Calculated properties

We ran GGA-PBE on AlV3O6 (Pm, monoclinic) (remark: doubtful: it includes the strain energy of another functional's geometry) and found that its enthalpy of formation is -2.4 eV per atom. When ordered CdSe0.75Te0.25 (P3m1, trigonal) is calculated with GGA-PBEsol, the enthalpy of formation is -0.5 eV per atom. We ran GGA-PBE on PtSi (P63mc, hexagonal) (remark: doubtful: it includes the strain energy of another functional's geometry) and found that its enthalpy of formation is -0.4 eV per atom. In the lab, PtSi (Pnma) shows a formation enthalpy of -120 kJ/mol (298.15 K). We ran TPSS on PbIn2ZrO6 (R32, rhombohedral) and found that its enthalpy of formation is -1.8 eV per atom. We ran GGA-PBE on NbTa2MoC4 (Cmm2) and found that its enthalpy of formation is -0.2 eV per atom. We ran GGA-PBEsol on WHf2SiO8 (P3m1, trigonal) (remark: doubtful: it includes the strain energy of another functional's geometry) and found that its enthalpy of formation is -2.6 eV per atom. We ran GGA-PBEsol on ordered PbS0.25Te0.75 (Pm, monoclinic) and found that its enthalpy of formation is -0.4 eV per atom. We ran SevenNet-l3i5 (machine-learned potential) on ScYGaN3 (Cm, monoclinic) and found that its enthalpy of formation is -1.2 eV per atom.